MACE-MPA-0 (machine-learned potential) gives hexagonal CuLaGe (No. 187) (-0.75% biaxial strain in the (0001) plane) (remark: without LO-TO splitting) a highest zone-center phonon frequency of 186 cm-1.

r2SCAN+rVV10 gives Re₂SSeTe₂ (R3m, No. 160) a density of 9.213 g/cm³, a mean distance to the nearest neighbour of 2.538 Å, a lattice constant a of 3.450 Å, a lattice constant c of 38.75 Å and a mean distance from the Re site to its first shell of neighbours of 2.534 Å.

PBEsol+DMFT gives orthorhombic PbMn<sub>4</sub>Sr<sub>2</sub>Si<sub>3</sub> (No. 38) (on the lattice of Sr2Mn4Si3Ge) a largest lasting moment of a d shell in the paramagnet of 1.989 μB and a largest instantaneous moment of a d shell of 2.655 μB.

rVV10 predicts that orthorhombic Br (No. 64) (at 2 GPa) has a volume of 28.2 Å³/atom. In the lab, Br (Cmce) at ambient pressure shows a volume of 33.99 Å³/atom (250 K, diffraction).

HSE06+D3 predicts that monoclinic C<sub>4</sub>O<sub>2</sub>Se<sub>4</sub> (No. 14) (at 1.5 GPa) has a calculated band gap of 3.35 eV.

WC predicts that orthorhombic Ni<sub>4</sub>PdPtRu<sub>2</sub> (No. 25) (remark: doubtful: it includes the strain energy of another functional's geometry) has a formation energy of 0.16 eV/atom.

hybrid DFT (HSE06) gives monoclinic Sc<sub>3</sub>AsS (No. 11) a density of states within about 0.2 eV of the Fermi level of 0.399 states/eV per atom.

PET-MAD-S 1.6 (machine-learned potential) gives orthorhombic Ni<sub>4</sub>Ru<sub>5</sub>Nb<sub>3</sub> (No. 47) (-3% biaxial strain in the (100) plane) a volume of 13.1 Å³/atom.

GW (G₀W₀@HSE06) predicts that orthorhombic ordered In<sub>0.25</sub>Al<sub>0.75</sub>P<sub>0.25</sub>As<sub>0.75</sub> (No. 25) has a calculated band gap of 2.15 eV.

hybrid DFT (HSE06) predicts that trigonal Mo<sub>2</sub>NbO<sub>8</sub> (No. 164) has a calculated band gap of 0.00 eV.

SCAN+rVV10 gives trigonal Al<sub>4</sub>In<sub>2</sub>P<sub>5</sub>Sb (No. 156) a mean electron effective mass of 0.36 m_e.

hybrid DFT (HSE06) predicts that Co8Mn3FeGa4 (Pm-3m) (remark: doubtful: it includes the strain energy of another functional's geometry) has a formation energy of -0.16 eV/atom.

DFT (LDA) gives 1T-MnTe2 (P-3m1) a density of states within about 0.2 eV of the Fermi level of 0.774 states/eV per atom, a mean Fermi velocity of 3.227 10⁵ m/s, a spin polarisation near the Fermi level of -52.33 %, a shear modulus (Hill average) of 26.71 GPa, a Young's modulus (Hill average) of 67.19 GPa and an elastic constant C11 of 99.19 GPa.

DFT (r2SCAN) gives LaZnAl (P63mc) (+1.12% shear strain between [11-20] and [1-100]) (remark: doubtful: the average over energy may be far from the value at the Fermi level itself, and can even change the other way) a density of states within about 0.2 eV of the Fermi level of 0.146 states/eV per atom.

DFT (r2SCAN) gives hexagonal CaRbCO<sub>3</sub>F (No. 187) a formation energy of -2.62 eV/atom.

HSE06+D3 predicts that monoclinic C<sub>6</sub>H<sub>8</sub>N<sub>8</sub>O<sub>8</sub> (No. 12) (at 4.5 GPa) has a calculated band gap of 1.48 eV.

PET-OMat-S (machine-learned potential) gives tetragonal InNaS<sub>2</sub> (No. 122) (remark: without LO-TO splitting) a highest zone-center phonon frequency of 313 cm-1. Measurements on InNaS2 (rhombohedral layered, R-3m) find a highest zone-centre phonon of 293 cm⁻¹ (film, 300 K, Raman).

PET-OMat-S (machine-learned potential) predicts that monoclinic Ti<sub>3</sub>Te<sub>4</sub> (No. 12) (at 1.5 GPa) has a volume of 23.8 Å³/atom.

PBEsol+DMFT predicts that tetragonal CoPrSi (No. 129) has a largest lasting moment of a d shell in the paramagnet of 0.281 μB, a largest instantaneous moment of a d shell of 1.407 μB and a mass enhancement of the quasiparticles of 1.410.

MVS gives rhombohedral AlInZn<sub>3</sub>Se<sub>6</sub> (No. 146) a hole mass (harmonic mean over directions) of 0.629 m_e.

MACE-MPA-0 (machine-learned potential) gives trigonal CsGeBiI<sub>6</sub> (No. 162) a transverse speed of sound in a polycrystal of 0.741 km/s and an elastic Debye temperature of 67.01 K.

MACE-MPA-0 (machine-learned potential) predicts that orthorhombic ordered Hf<sub>0.5</sub>Zr<sub>0.5</sub>Mg<sub>2</sub> (No. 71) (remark: without LO-TO splitting) has a highest zone-center phonon frequency of 274 cm-1.

mBEEF predicts that Nb2Fe3Ni (R-3m) (spins up-up-down) (remark: doubtful) has an energy relative to the parallel start of 167.8 meV per Fe atom.

PET-OMat-S (machine-learned potential) predicts that monoclinic Ni<sub>2</sub>Pt<sub>3</sub>Fe<sub>2</sub> (No. 8) (-2% biaxial strain in the (010) plane) has a volume of 12.7 Å³/atom.

DFT (r2SCAN) predicts that rhombohedral BiTlS<sub>2</sub> (No. 160) has an elastic constant C33 of 59.95 GPa, an elastic constant C44 of 15.08 GPa, a Poisson's ratio (Hill average) of 0.297, a longitudinal speed of sound in a polycrystal of 2.966 km/s, a transverse speed of sound in a polycrystal of 1.593 km/s and an elastic Debye temperature of 175.3 K.

DFT (r2SCAN) predicts that cubic FeCeSrBaO<sub>6</sub> (No. 216) has a volume of 13.7 Å³/atom.

r2SCAN0 predicts that monoclinic As<sub>2</sub>InSe<sub>4</sub>Cl (No. 12) has a calculated smallest direct gap of 2.410 eV.

PET-OMat-S (machine-learned potential) gives cubic IrO<sub>2</sub> (No. 205) (-1.5% biaxial strain in the (001) plane) a volume of 9.8 Å³/atom. When unstrained IrO2 (P42/mnm) is measured, the volume is 10.68 Å³/atom (diffraction).

hybrid DFT (HSE06) predicts that cubic AuRh<sub>7</sub> (No. 225) has a density of states within about 0.2 eV of the Fermi level of 1.077 states/eV per atom, a shear modulus (Hill average) of 122.3 GPa, a Young's modulus (Hill average) of 318.3 GPa, an elastic constant C11 of 400.8 GPa, an elastic constant C12 of 199.3 GPa and an elastic constant C44 of 139.3 GPa.

BEEF-vdW gives Sr2Cu3O5 (Immm) a calculated band gap of 0.00 eV.

AM05 predicts that tetragonal Ag<sub>3</sub>TiZr<sub>2</sub> (No. 123) has a calculated band gap of 0.00 eV.

DFT (PBEsol) predicts that MgCd3Se3Te (P3m1) has a density of 5.168 g/cm³, a mean distance to the nearest neighbour of 2.636 Å, a lattice constant a of 4.361 Å, a lattice constant c of 14.16 Å and a mean distance from the Cd site to its 4 nearest neighbours of 2.690 Å.